DFT results

hexagonal SmMnO3
functional: r2SCAN+U
volume: 13.2 Å³ per atom
expt.: SmMnO3 (Pnma): volume = 11.78 Å³/atom (diffraction)

RbBeF3 [P212121]
functional: PBE
volume: 17.5 Å³ per atom

NaZnPO4 [C2]
functional: r2SCAN
volume: 12.3 Å³ per atom
expt.: NaZnPO4 (P21/c): volume = 12.75 Å³/atom (diffraction)

CsScTeS [Pnma]
functional: r2SCAN
volume: 31.6 Å³ per atom

Ba2FeRuO6 [C2/m]
functional: PBE+U
volume: 13.9 Å³ per atom

MgSc2S4 [Fd-3m]
functional: PBE
volume: 21.9 Å³ per atom
expt.: volume = 21.43 Å³/atom (diffraction)

Na2AgSbI6 [R3]
functional: r2SCAN
volume: 37.4 Å³ per atom

Rb2KVF6 [Fm-3m]
functional: r2SCAN+U
volume: 17.5 Å³ per atom
expt.: volume = 17.36 Å³/atom (diffraction)

Li3FeF6 [C2]
functional: r2SCAN+U
volume: 10.6 Å³ per atom

ZrTa2ReOs2 [P-3m1]
functional: r2SCAN
volume: 16.5 Å³ per atom

Ir2ZrAl [P63/mmc]
functional: PBE
volume: 16.9 Å³ per atom

SnO2 [Imm2]
functional: HSE06
volume: 12.4 Å³ per atom
expt.: SnO2 (P42/mnm): volume = 11.97 Å³/atom (diffraction)

NaFe2TiO6 [C2]
functional: r2SCAN
volume: 12.7 Å³ per atom

HfIr2 [Pnma]
functional: r2SCAN
volume: 16.0 Å³ per atom

DyMgRhPb [F-43m]
functional: r2SCAN
volume: 19.9 Å³ per atom

CsY2Au2 [I4/mmm]
functional: PBE
volume: 40.5 Å³ per atom

La3Ni4Ge4 [Immm]
functional: r2SCAN
volume: 19.3 Å³ per atom

YPtSn [P-62m]
functional: PBE
volume: 22.0 Å³ per atom

CsRbHfO3 [P21/m]
functional: r2SCAN
volume: 20.4 Å³ per atom

Ba3SiO3 [Cmce]
functional: r2SCAN
volume: 21.8 Å³ per atom

WTeO6 [R32]
functional: r2SCAN
volume: 12.1 Å³ per atom

rhombohedral BaBiO3 [R-3]
functional: r2SCAN
volume: 16.6 Å³ per atom
expt.: volume = 16.58 Å³/atom (diffraction)

FeCr2Te4 [C2/m]
functional: r2SCAN
volume: 24.4 Å³ per atom

Ce2OsIr3Si4 [P-4m2]
functional: PBE
volume: 17.2 Å³ per atom